[r²SCAN] Y3TaSe7 (space group No. 63): density = 5.674 g/cm³, mean distance to the nearest neighbour = 2.672 Å, lattice constant a = 9.264 Å, lattice constant b = 13.23 Å, lattice constant c = 9.555 Å, mean distance from the Se site to its first shell of neighbours = 2.744 Å
[MS2] Cs2CdSnI6 (space group No. 225) (remark: doubtful: it includes the strain energy of another functional's geometry): energy of formation = -1.11 eV per atom
[GGA-PBEsol] Ti4ZnAlN2 (space group No. 187): density of states within about 0.2 eV of the Fermi level = 0.421 states/eV per atom, shear modulus (Hill average) = 113.7 GPa, Young's modulus (Hill average) = 275.7 GPa, elastic constant C11 = 317.6 GPa, elastic constant C12 = 72.93 GPa, elastic constant C13 = 95.07 GPa
[GGA-PBEsol] Mg2CdZnTe4 (space group R3m): density of states within about 0.2 eV of the Fermi level = 0.330 states/eV per atom
[GGA-PBEsol] Mo5CuAl2 (space group No. 115): density of states within about 0.2 eV of the Fermi level = 0.639 states/eV per atom, shear modulus (Hill average) = 80.68 GPa, Young's modulus (Hill average) = 214.9 GPa, elastic constant C11 = 405.7 GPa, elastic constant C12 = 138.2 GPa, elastic constant C13 = 108.8 GPa
[r2SCAN+rVV10] Ti4Rh3Au5 (space group No. 12): density of states within about 0.4 eV of the Fermi level = 0.923 states/eV per atom, energy of mixing from TiRh2 and TiAu2 in the Cmmm structure = 11.29 meV/atom
[MACE-MPA-0 (machine-learned potential)] Cu2CdSnTe4 (space group I-42m) (remark: without LO-TO splitting): top optical phonon = 173 cm⁻¹ [experimental value: highest zone-centre phonon 196 cm⁻¹ (powder, Raman)]
[GGA-PBEsol] NaPbH (space group P21/m): volume = 21.9 Å³ per atom
[rVV10] Ti3S2Se4 (space group P-3m1): energy of formation = -1.20 eV per atom
[r2SCAN+D4] Li2TlPO4 (space group No. 121) (remark: doubtful): hole mass (harmonic mean over directions) = 0.911 m_e
[PBEsol+D3(BJ)] LaZn2AlGe (space group Imm2): density of states within about 0.2 eV of the Fermi level = 0.346 states/eV per atom
[r2SCAN+SOC] Pd2Cd5Au (space group No. 65) (remark: doubtful: the cell and its end members may not have kept one structure): energy of mixing from PdAu3 and PdCd3 in the I4/mmm structure = -49.62 meV/atom
[HSE] NiAg2 (space group No. 139): lowest optical phonon at the zone centre (negative if imaginary) = 106.5 cm⁻¹
[MACE-MPA-0 (machine-learned potential)] BaRh2Sb (space group No. 166): energy of formation = -0.53 eV per atom
[r²SCAN] Rb3Tl2InO6 (space group No. 12): volume = 16.4 Å³ per atom
[r²SCAN] Ca6Te2S3Se (space group C2), on the lattice of Sr6Te2S3Se (remark: without LO-TO splitting): top optical phonon = 220 cm⁻¹